ordered Sn0.5Ge0.5Se in Pmc21, orthorhombic ([100] axis strained uniaxially by -2%) was studied in HSE06@PBE, where its computed band gap equals 0.9 eV.

Within revPBE+D3(BJ), SnGeO2S2 in Cmmm is found to have a computed band gap of 0.0 eV.

GeSc2Se2Te2 in Imm2 (-2% biaxial strain in the (001) plane) was studied in r²SCANh (remark: doubtful: the step to a band edge, which was taken from another method's bands, may not hold here), where its computed band gap equals 0.8 eV.

When HTaO3 (phase not stated) is measured, the optical gap is 4.7 eV (powder, described as N-doped, UV-vis diffuse reflectance). Within HSE06@PBE, HTaO3 in R-3, rhombohedral is found to have a computed band gap of 4.4 eV.

InAlO3 in P63/mmc, hexagonal (in the unit cell of InGaO3) was studied in GW (G0W0 from PBE), where its computed band gap equals 3.5 eV.

Within PBE, NaMnAsO4 in Pnma, orthorhombic (under +1.2% shear between [010] and [100]) (remark: not the ground state) is found to have a computed band gap of 0.7 eV.

Within HSE06@PBE, AuZn3SbO6 in R-3c is found to have a computed band gap of 1.1 eV.

In experiments on NbC0.5 (alloy, orthorhombic), the band gap is 0 eV (a metal, no gap). alpha-Nb2C in Pnma, orthorhombic was studied in WC, where its computed band gap equals 0.0 eV.

When SnSSe (alloy, P-3m1) is measured, the band gap is 1.59 eV (nanostructure, diffuse reflectance). Within PBE+D3(BJ), Janus SnSSe is found to have a computed band gap of 0.7 eV.

A sheet of HfTaS2Te2 (-0.5% biaxial strain in its plane) was studied in PBEsol+SOC, where its computed band gap equals 0.0 eV.

Within r2SCAN, RuRh in C2, monoclinic (under biaxial strain of -0.5% in the (010) plane) is found to have a computed band gap of 0.0 eV.

ordered Hf0.25Ti0.75O2 in Cmmm, orthorhombic (under uniaxial strain of +1.5% in the [010] direction, other dimensions fixed) was studied in LDA, where its computed band gap equals 1.9 eV.